Calculated properties

silver lanthanum molybdate [#82], under 10 GPa pressure / HSE / calculated minimum direct band gap: 3.564 eV
AlPbO3 [#162], +1% [11-20] uniaxial strain / GGA-PBEsol / calculated minimum direct band gap: 0.160 eV
K2MgH3F [Immm] / BLYP / m_e*: 0.55 m₀
hafnium silicate [#141], under 5 GPa pressure / GGA-PBEsol (remark: without LO-TO splitting) / ω_max(Γ): 1046 1/cm; vs observed: HfSiO4 (I41/amd) at ambient pressure: highest zone-centre phonon 1018 cm⁻¹ (Raman spectroscopy)
Cu2ZnGa2Se5 [Cm] / r²SCANh / atomic volume: 22.0 Å^3/atom
CmPt2 [Fd-3m] / GGA-PBEsol / length of lattice vector a: 7.629 Å / density: 19.06 g/cm3 / mean nearest-neighbour (NN) spacing: 2.852 Å
In4GaAsSb4 [R3m] / PET-OMat-S (machine-learned potential) / formation energy per atom: -0.12 eV atom⁻¹
TiMo3 [Immm] / r²SCAN / bulk resistivity at room temperature: 8.9 μΩ-cm
ScInGaAl [#47] / r²SCAN / lowest q = 0 optical phonon frequency ν_opt (minus sign if imaginary): 108.7 1/cm
Li2SiSSe2 [Imm2], on the lattice of Li2GeSSe2 / PET-OMat-S (machine-learned potential) / lowest q = 0 optical phonon frequency ν_opt (minus sign if imaginary): 60.91 1/cm
Cd3ZnSTe3 [#38] / Stillinger-Weber (force field) / bulk elastic modulus: 50 GPa
SrMgAl2Ge2 [#164] / HSE / calculated energy band gap: 0.00 eV
TlRbHgTe [#216] / HSE / calculated minimum direct band gap: 1.811 eV / 50th-percentile optical transition energy: 3.278 eV
Pt5AlSi [#123] / GGA-PBEsol / lowest q = 0 optical phonon frequency ν_opt (minus sign if imaginary): 71.24 1/cm
Ca3Mg2Cu2P4 [#164] / r²SCAN / atomic volume: 19.7 Å^3/atom
HfSnO4 [#12] / GGA-PBEsol / atomic volume: 13.9 Å^3/atom
Sc2ZnTiO6 [#148] / B1WC / calculated minimum direct band gap: 4.580 eV
MgScSn2 [P4/mmm] / GGA-PBEsol / bulk elastic modulus: 64 GPa
tantalum pentoxide [#65], initial space group Cmmm / BEEF-vdW / atomic volume: 14.2 Å^3/atom; vs observed: Ta2O5 (Pmmm): volume 12.73 Å³/atom (diffraction)
In2PSb [#122] / PET-MAD-S 1.6 (machine-learned potential) / bulk elastic modulus: 53 GPa
TiS3 [P21/m] / r²SCAN+D3(BJ) / atomic volume: 18.4 Å^3/atom; vs observed: volume 18.12 Å³/atom (293 K, diffraction)
PdInBi [#186] / PET-OMat-S (machine-learned potential) / bulk elastic modulus: 56 GPa
H4SnNBr3 [#146] / r²SCAN / atomic volume: 23.1 Å^3/atom
VH4O2Cl2 [#12] / RS-DDH (remark: not the ground state) / maximum local spin moment: 2.675 μ_B